First-principles data

Sc2HfIr3 intermetallic (P4/mmm), (110)-oriented surface, 4.4 Å thin film
functional: DFT (r2SCAN)
work function Φ: 3.95 eV

4Ha-TaSe2, 2D sheet, 4 layers thick
functional: rVV10
cleavage energy E_cl: 0.49 J/m^2

La7Bi3N2 (I4/mmm), In substituting for Bi (9-fold site), 1 in 6
functional: DFT (PBEsol)
DOS near E_F (about ±0.4 eV): 0.775 states/eV per atom

manganese boride (MnB4) (Pnnm)
functional: r2SCAN+SOC
DOS near E_F (about ±0.4 eV): 0.134 states/eV per atom
largest atomic spin magnetic moment: 0.730 μB
largest single-atom μ_orb (magnitude): 0.000 μB

Bi4Ca4SrBa3S2 (Amm2)
functional: DFT (r2SCAN)
ΔH_f: -1.54 eV per atom

Mg3La3IrPd2 intermetallic (P-62m), (10-10)-oriented surface, 19.4 Å thin film
functional: v2-sregTM
DOS near E_F (about ±0.2 eV): 0.743 states/eV per atom

SrLaPt2As2 (P-3m1), (11-20) surface, 4.3 Å film
functional: DFT (r2SCAN)
work function Φ: 3.56 eV

Hf3Zr3In (P63/m), neutral Hf vacancy, 28-atom cell, from the pure elements
functional: r2SCAN+SOC
remark: doubtful: it includes the strain energy of another functional's geometry
defect formation energy: 2.26 eV

ordered Cs1.5Rb0.5S (P-4m2), neutral S vacancy (VS), cell size N_atoms = 24
functional: DFT (r2SCAN)
computed largest gap near E_F: 1.612 eV
computed E_LUMO − E_HOMO: 0.545 eV

Fe4Pt4Pd2Mn5Ni (P2/m)
functional: PET-OMat-S (machine-learned potential)
remark: not the ground state
average volume per atom: 13.7 A^3/atom

yttrium scandium indium nitride (YScInN3) (C2), substitutional Pb on the In site (PbIn) (site 1 of 2), substituted fraction x = 1/6
functional: hybrid DFT (HSE06)
remark: doubtful: a hybrid seldom loses a moment, so this one has probably kept a false state from its start
computed largest gap near E_F: 1.305 eV
computed E_LUMO − E_HOMO: 0.000 eV
total spin moment m_s of the cell: 0.000 μB
largest atomic spin magnetic moment: 0.000 μB

barium cobalt sulfide (BaCo2S3) (Cmcm), substitutional N on the S site (NS) (4-fold site), substituted fraction x = 1/12
functional: DFT (r2SCAN)
unit-cell edge length a: 8.623 angstrom
length of lattice vector b: 11.20 angstrom
unit-cell edge length c: 5.213 angstrom
average bond length at the dopant site (4 nearest neighbors): 1.839 angstrom
relative change in mean atomic volume: -3.501 %

CuAsO2, 2D sheet
functional: DFT (LDA)
electron affinity χ: 2.82 eV

Ag3CuAc4O4SeS3 (Cm)
functional: hybrid DFT (HSE06)
average distance from Cu to its 6 nearest neighbors: 2.669 angstrom
average distance from Ag to its 6 nearest neighbors: 2.752 angstrom

barium titanium oxide (BaTiO3) (C2221), substitutional Hf on the Ba site (HfBa) (site 1 of 2), substituted fraction x = 1/6
functional: DFT (PBEsol)
unit-cell edge length a: 5.739 angstrom
length of lattice vector b: 9.745 angstrom
unit-cell edge length c: 13.79 angstrom
relative change in mean atomic volume: -1.448 %

CoPtNi5 intermetallic (R3m), (11-20)-oriented surface, 3.8 Å thin film
functional: DFT (r2SCAN)
DOS near E_F (about ±0.2 eV): 1.006 states/eV per atom
spin polarization P close to the Fermi level: -66.02 %
largest atomic spin magnetic moment: 2.098 μB

AgCu3In (P-1)
functional: DFT (r2SCAN)
DOS near E_F (about ±0.4 eV): 0.290 states/eV per atom

Zn6Mg2Se3STe4 (Fmm2)
functional: DFT (r2SCAN)
ΔH_f: -0.82 eV per atom

rhombohedral perovskite MnLaO3
functional: DFT (PBEsol)
average volume per atom: 11.5 A^3/atom
experimental value: volume 11.80 Å³/atom (diffraction)

L12 InNi3
functional: DFT (PBEsol)
average volume per atom: 12.5 A^3/atom

MgZn5O6 (P-4m2), Ga substituting for Zn (site 1 of 3), 1 in 20
functional: AK13
computed largest gap near E_F: 1.871 eV
computed E_LUMO − E_HOMO: 0.000 eV

cesium lead bromide (CsPbBr3) (Cmcm)
functional: r2SCAN+D3(BJ)
average volume per atom: 37.6 A^3/atom
experimental value: CsPbBr3 (Pnma): volume 39.66 Å³/atom (293 K, diffraction)

Ta2RuCo5 intermetallic (Cmmm), substitutional Pd on the Ru site (PdRu), substituted fraction x = 1/4
functional: DFT (PBEsol)
substitution energy E_sub: -0.24 eV

cesium calcium cadmium iodide (Cs2CaCdI6), (10-10)-oriented film, slab thickness of about 7 Å
functional: hybrid DFT (HSE06)
computed lowest direct band-gap energy E_dir: 3.706 eV

Zn2ZrGe2 (Cmcm)
functional: r2SCAN+SOC
remark: doubtful: it includes the strain energy of another functional's geometry
ΔH_f: -0.35 eV per atom

hafnium titanium niobium nitride (HfTi4NbN6) (Pm), substitutional Pb on the Ti site (PbTi) (site 4 of 4), substituted fraction x = 1/8
functional: DFT (PBEsol)
DOS near E_F (about ±0.4 eV): 0.369 states/eV per atom

PdSn4 intermetallic (P4/nbm), (101)-oriented surface, 8.5 Å thin film
functional: hybrid DFT (HSE06)
remark: doubtful: it includes the strain energy of another functional's geometry
surface energy: 0.49 J/m^2

CoPt3Ni2 intermetallic (Cmmm)
functional: DFT (PBEsol)
net magnetization: 0.71 μB per atom

YHBrI (P-3m1), 2D sheet, 2 layers thick
functional: HSE06+D3
electron affinity χ: 2.59 eV

cadmium zinc telluride (Cd4Zn3Te7) (Imm2), substitutional Sb on the Cd site (SbCd) (site 4 of 4), substituted fraction x = 1/8
functional: DFT (r2SCAN)
computed E_LUMO − E_HOMO: 0.297 eV

TaPt8 intermetallic (I4/mmm), (110)-oriented surface, 5.9 Å thin film
functional: DFT (r2SCAN)
surface energy: 1.85 J/m^2

Ta2Ru5Al3 intermetallic (P-1), neutral Al on the Ru site (AlRu) (site 2 of 3), cell size N_atoms = 30
functional: hybrid DFT (HSE06)
DOS near E_F (about ±0.4 eV): 0.256 states/eV per atom